First-principles data

* intermetallic CaNi3Al2 [P6/mmm, #191], at 8 GPa: PBEsol (remark: doubtful) density of states within about 0.2 eV of the Fermi level 0.380 states/eV per atom
* BaInP (barium indium phosphide) [P3m1, #156]: r2SCAN (remark: doubtful: two programs disagree under PBEsol) mean electron effective mass 0.85 m_e
* ordered ZnS0.6Se0.4 [I-4m2, #119]: PBEsol lowest optical phonon at the zone centre (negative if imaginary) 57.38 cm⁻¹, mean electronic relative permittivity 6.620, long-wavelength refractive index (mean over directions) 2.573, birefringence (extraordinary less ordinary index) -0.011
* AuFeI4 (gold iron iodide) [I-4, #82]: AM05 (remark: not the ground state) transverse speed of sound in a polycrystal 0.872 km/s, elastic Debye temperature 87.96 K
* MoP2 [C2/m]: HISS elastic Debye temperature 663.0 K
* SrAgO2 (strontium silver oxide) [P4/mmm, #123], +1.6% uniaxial strain parallel to [001]: LDA volume 14.3 Å³/atom
* Al3PAsSb [P3m1, #156]: PBEsol bulk modulus 68 GPa
* InGa3PSb2As [Pmm2, #25]: HSE06 volume 26.5 Å³/atom
* Ga2Al4N3As3 [P3m1, #156]: HSE06 density of states within about 0.4 eV of the Fermi level 0.046 states/eV per atom
* Zr4CdGa [I422], -2% uniaxial strain along [110]: HSE06 density of states within about 0.2 eV of the Fermi level 0.788 states/eV per atom, energy relative to the unstrained cell 3.690 meV/atom, uniaxial stress, positive in tension -2.160 GPa
* YRh [P63/mmc]: LDA volume 21.0 Å³/atom; vs measured: YRh (Pm-3m): volume 19.77 Å³/atom (diffraction)
* intermetallic Fe4Pt5 [I4/mmm, #139]: HSE06 computed band gap 0.00 eV
* SrCaO4 [C2]: HSE06 formation energy -1.99 eV/atom
* Ga3Al2BAs6 [P3m1, #156]: BEEF-vdW (remark: doubtful: the smearing may have much effect on the result; without LO-TO splitting) highest zone-center phonon frequency 598 cm-1
* CsKH2S2 [Pm, #6], biaxial ε_∥ = -2%, (100) plane: GW (G0W0 from HSE06) computed smallest direct gap 5.801 eV
* ordered Zn0.5Cd0.5Se [P3m1, #156], m/n superlattice, m = 1, n = 1: PET-OMAD-S+D3(BJ) (machine-learned potential) mean lattice thermal conductivity at 300 K 4.899 W/(m K), lattice thermal conductivity across the c axis at 300 K 4.858 W/(m K), lattice thermal conductivity along the c axis at 300 K 4.981 W/(m K), mean lattice thermal conductivity at 300 K with a single isotope of each element 4.996 W/(m K)